Calculated properties

According to DFT (r2SCAN), MnPd2Ga (Fm-3m) has a volume of 14.6 A^3/atom.
According to DFT (r2SCAN), Sn2Pb2GeSTe4 (Imm2) has a volume of 31.7 A^3/atom.
At the DFT (r2SCAN) level, Zn2P2O7 (P2_1/c) shows a volume of 10.8 A^3/atom. In experiments on Zn2P2O7 (C2/c), the volume is 10.96 Å³/atom (diffraction).
At the DFT (LDA) level, PbH2S2 (P-3m1) shows a volume of 19.4 A^3/atom.
According to MACE-MPA-0 (machine-learned potential), Zr3TiCo4Ge4 (Pm) (uniaxial [100] strain of +0.8%) has a volume of 15.3 A^3/atom.
At the vdW-DF-cx level, Sn2Si5C (I-4) (biaxially strained by +2.4% in the (001) plane) shows a volume of 20.7 A^3/atom.
At the SevenNet-l3i5 (machine-learned potential) level, TaMnRh6 (P4/mmm) shows a volume of 14.5 A^3/atom.
According to DFT (PBEsol), MgHg2Zn3S6 (Pmm2) (at 2 GPa) has a volume of 21.1 A^3/atom.
At the DFT (PBEsol) level, Ni8FeCo (Cmmm) shows a volume of 10.4 A^3/atom.
At the HSE06+D3 level, C14H8S2 (P21/c) (at 2 GPa) shows a volume of 9.9 A^3/atom.
At the DFT (LDA) level, HgBrI (Cmc21) (at 4 GPa) shows a volume of 27.5 A^3/atom.
According to SevenNet-l3i5+D3(BJ) (machine-learned potential), GdAgO2 (P6_3/mmc) has a volume of 17.3 A^3/atom.
According to PET-OMAD-S (machine-learned potential), BaSn2Te3 (P-3m1) (P-3m1-type order, 17% pairs of dissimilar atoms) has a volume of 34.6 A^3/atom.
At the HSE12s level, NbRuFeIn (F-43m) shows a volume of 15.1 A^3/atom.
At the MS1 level, Sr2Au6Sn (Fm-3m) shows a volume of 23.5 A^3/atom.
At the DFT (r2SCAN) level, CdHg3Te4 (I-42m) (biaxially strained by -1% in the (100) plane) shows a volume of 35.2 A^3/atom.
According to EAM (force field), Ta2W4Mo (R-3m) (uniaxial [0001] strain of +2.4%) has a volume of 16.5 A^3/atom.
At the DFT (r2SCAN) level, MgCd6S7 (R3m) shows a volume of 25.0 A^3/atom.
According to GAM, Pb3Nb2HfO9 (P-3m1) has a volume of 14.1 A^3/atom.
At the PET-OMat-S (machine-learned potential) level, CrMoMn2Rh12 (I4/mmm) shows a volume of 13.9 A^3/atom.
According to DFT (PBEsol), Ti2Fe3Al (P4/mmm) (uniaxial [001] strain of +1%) has a volume of 12.2 A^3/atom.
At the DFT (r2SCAN) level, Y2O2Te (I4/mmm) (biaxially strained by -1% in the (110) plane) shows a volume of 18.9 A^3/atom.
At the DFT (r2SCAN) level, HfNi6Al (Amm2) shows a volume of 11.8 A^3/atom.
At the r²SCAN+D3(BJ) level, C6N6Te3 (P2_1/m) shows a volume of 16.3 A^3/atom.